Computed values

Calculations on NaLi2LaP2 (P-3m1) with MS0 (remark: doubtful: it includes the strain energy of another functional's geometry) yield an E_f of -1.0 eV per atom. With MACE-MPA-0 (machine-learned potential), we obtain for rhombohedral ScCuO2 an atomic volume of 13 A^3/atom. In the lab, it shows a volume of 12.75 Å³/atom (diffraction). Calculations on Co4Ni3Ag (P2/m) with DFT-r2SCAN yield a cell parameter a of 4.453 Å, a cell length b of 2.520 Å and a lattice parameter c of 8.372 Å. With DFT (LDA), we obtain for Si substituting for N (site 3 of 6) in In2Al2N3Sb (Pm) (1 in 12) a mean density of states in a window of roughly ±0.4 eV centred on EF of 0.136 states/eV per atom. With DFT-r2SCAN, we obtain for Co2PtNi (I4/mmm) a cell parameter a of 3.592 Å and a lattice parameter c of 7.464 Å. Calculations on AuInTe2 (I-42m) with GAM yield an atomic volume of 40 A^3/atom. Calculations on a RhPtNiGa(110) slab (F-43m) (film 8.4 angstroms in thickness) with PET-OMat-S (machine-learned potential) yield a γ_surf of 1.5 J/m^2. Calculations on an InAl2NP2(100) slab (I-4m2) (film 9.4 angstroms in thickness) with DFT-r2SCAN yield a γ_surf of 0.7 J/m^2.